Q: What does rev-vdW-DF2 give for CrPTe₃ (space group C2/m, no. 12) (biaxially strained by +1% in the (001) plane)?
A: The lattice constant a is 6.931 Å, the lattice constant b is 11.84 Å, the lattice constant c is 7.033 Å, the density is 5.677 g/cm³, the mean distance to the nearest neighbour is 2.578 Å and the shortest distance from Cr to its first shell of neighbours is 2.719 Å.

Q: What does PET-OMat-S+D3(BJ) (machine-learned potential) give for C4HClN2S2 (space group P21/c)?
A: The volume is 16.4 Å³/atom.
In the lab, it shows a volume of 16.40 Å³/atom (100 K, diffraction).

Task: estimate the r2SCAN result for PdNb2Te6 (space group C2/m) (-1.5% uniaxial strain along [010]).
Answer: density of states within about 0.2 eV of the Fermi level 0.246 states/eV per atom

Task: estimate the r2SCAN result for Ag₂Cu₄Pt (space group Imm2, no. 44) (+1.2% strain applied along the [100] axis).
Answer: density of states within about 0.2 eV of the Fermi level 0.303 states/eV per atom, energy relative to the unstrained cell 0.562 meV/atom and uniaxial stress, positive in tension 1.194 GPa